{"formula": "C15 HfZn2", "sg": "Fd-3m", "case": "Zr(Hf), 1 in every 8 substituted", "xc": "MACE-MPA-0 (machine-learned potential)", "substitution energy E_sub [eV]": -0.25}
{"formula": "MgZnO2", "sg": "P3m1", "case": "Ag substituting for Mg (site 2 of 2), 1 in 8", "xc": "PBE", "M_tot per cell [Bohr magnetons]": 1, "max. atomic spin moment m_s [Bohr magnetons]": 0.317}
{"formula": "CoPtNi", "sg": "P4/nmm", "case": "(100) surface plane, 5.3 Å thick film", "xc": "PBEsol", "density of states within about 0.2 eV of the Fermi energy [states/eV per atom]": 1.447, "spin polarisation in the vicinity of the Fermi level [%]": -66.47, "max. atomic spin moment m_s [Bohr magnetons]": 1.867}
{"formula": "hafnium diselenide", "case": "nanosheet", "xc": "HSE06", "ionisation energy [eV]": 5.96}
{"formula": "TiAu2", "sg": "I4/mmm", "case": "(001) surface plane, 12.7 Å thick film", "xc": "PBE", "magnetic moment per atom [μB per atom]": 0.21}
{"formula": "In2Ga4P3As3", "sg": "P3m1", "case": "Mg(In) (next to 4 As), 1 in every 6 substituted", "xc": "PBE+D3(BJ)", "remark": "doubtful: it includes the strain energy of another functional's geometry", "substitution energy E_sub [eV]": -0.44}
{"formula": "SnSi3", "sg": "P2/m", "xc": "SevenNet-l3i5 (machine-learned potential)", "V/N [Å³ per atom]": 23.7}
{"formula": "WMo", "sg": "C2/m", "case": "(100) surface, 8.9 Å film", "xc": "r2SCAN", "average nearest-neighbor distance [Å]": 2.667, "z_max − z_min of the slab's atomic positions [Å]": 6.585, "minimum nearest-neighbour distance [Å]": 2.655}
{"formula": "CaFe2Si4O12", "sg": "C2", "case": "N(O) (site 5 of 6), 1 in every 24 substituted", "xc": "r2SCAN", "remark": "not the ground state", "substitution energy E_sub [eV]": 4.66}
{"formula": "In2AlSb2As", "sg": "Imm2", "case": "(010) surface, 19.9 Å film", "xc": "PBE", "ionisation energy [eV]": 4.41}
{"formula": "scandium niobate", "sg": "C2/c", "xc": "r2SCAN", "remark": "doubtful", "m_h* (harmonic average over directions) [m₀]": 2.529}
{"formula": "Nb2CS2", "sg": "R-3m", "xc": "PBE+D3(BJ)", "cell parameter a [Å]": 3.251, "cell length c [Å]": 24.98, "lab value": "a = 3.274, c = 25.465 Å (diffraction)"}
{"formula": "trigonal tellurium", "case": "Te(i)^0, 27 atoms per supercell, pure elements as reference", "xc": "r2SCAN+rVV10", "remark": "doubtful: it includes the strain energy of another functional's geometry", "defect formation enthalpy ΔH_f [eV]": 2.93}
{"formula": "lanthanum aluminum oxide", "sg": "I4/mcm", "case": "(100) surface plane, 8.1 Å thick film", "xc": "LDA", "remark": "doubtful: it includes the strain energy of another functional's geometry", "specific surface energy [J/m2]": 1.63}
{"formula": "Hf2CO", "sg": "R-3m", "case": "Nb(Hf), 1 in every 14 substituted", "xc": "PBEsol", "density of states within about 0.4 eV of the Fermi energy [states/eV per atom]": 0.284}
{"formula": "Li5Sn2", "sg": "R-3m", "xc": "PBE", "V/N [Å³ per atom]": 18.1, "lab value": "volume = 18.37 Å³/atom (diffraction)"}
{"formula": "InGaN2", "sg": "P-4m2", "case": "V(N)^0, -0.5% biaxial strain in the (001) plane of the ordered structure, 32-atom supercell", "xc": "PBEsol", "computed maximum gap around the Fermi energy [eV]": 1.367, "computed E_LUMO − E_HOMO [eV]": 0.000, "lab value": "In0.5Ga0.5N (alloy, wurtzite, P63mc): band gap = 1.75 eV (film, 295 K, optical absorption)"}
{"formula": "CuPt-ordered InGaSb2", "sg": "R3m", "case": "(11-20) surface, 4.5 Å film", "xc": "r2SCAN", "electron affinity [eV]": 3.77}
{"formula": "Hf5ZrN6", "sg": "C2/m", "case": "Se substituting for N (next to 5 Hf and 1 Zr), 16.7% Se", "xc": "PBEsol", "cell parameter a [Å]": 17.28, "b lattice parameter [Å]": 3.236, "cell length c [Å]": 5.751, "average nearest-neighbor distance at the 6-coordinate dopant site [Å]": 2.575, "ΔV/V (per-atom volumes) [%]": 11.04}
{"formula": "H-phase Ti2AlN", "xc": "PBEsol", "density of states within about 0.4 eV of the Fermi energy [states/eV per atom]": 0.441}
{"formula": "TiSnSSe3", "sg": "Pm", "xc": "rev-vdW-DF2", "density of states within about 0.2 eV of the Fermi energy [states/eV per atom]": 0.291}
{"formula": "KMgZn3AsO3", "sg": "Amm2", "xc": "WC", "electron band mass [m₀]": 0.08}
{"formula": "Sn2SiGeO8", "sg": "Imm2", "xc": "MACE-MPA-0 (machine-learned potential)", "bulk modulus B_0 [GPa]": 191}
{"formula": "CoSn2", "case": "(101) film, about 8 Å thick, with Bi for the outermost Sn", "xc": "PBE", "WF [eV]": 4.03}
{"formula": "Y2ScAlN4", "sg": "R3m", "xc": "PET-OMAD-S (machine-learned potential)", "formation enthalpy [eV atom⁻¹]": -1.66}
{"formula": "Mg3ZnS2O2", "sg": "Cmmm", "xc": "BLYP+D3", "electron band mass [m₀]": 0.32}
{"formula": "Li5In4", "sg": "P-3m1", "case": "Cd(In) (next to 3 In and 11 Li), 1 in every 16 substituted", "xc": "PBEsol", "density of states within about 0.4 eV of the Fermi energy [states/eV per atom]": 0.188}
{"formula": "Ga2CO", "sg": "P3m1", "case": "(11-20) surface, 5.0 Å film", "xc": "BLYP", "remark": "doubtful", "density of states within about 0.2 eV of the Fermi energy [states/eV per atom]": 0.173}
{"formula": "Bi3SbSeTe5", "case": "neutral Te vacancy (site 5 of 5) in a sheet, 20-atom cell", "xc": "r2SCAN", "thickness between the outermost atoms [Å]": 7.500, "average displacement of first-nearest-neighbor atoms away from the defect site [Å]": -0.097, "largest atomic shift in the host crystal [Å]": 0.295}
{"formula": "Ga4AlP5", "sg": "Imm2", "case": "(100) surface plane, 7.8 Å thick film", "xc": "PBEsol", "remark": "doubtful: it includes the strain energy of another functional's geometry", "specific surface energy [J/m2]": 0.90}
{"formula": "CaCuF4", "sg": "I4/mcm", "case": "V(Cu)^0, 24 atoms per supercell", "xc": "PBE", "average displacement of first-nearest-neighbor atoms away from the defect site [Å]": 0.151, "largest atomic shift in the host crystal [Å]": 0.629}
{"formula": "niobium disulphide", "sg": "P-3m1", "xc": "vdW-DF", "V/N [Å³ per atom]": 21.3}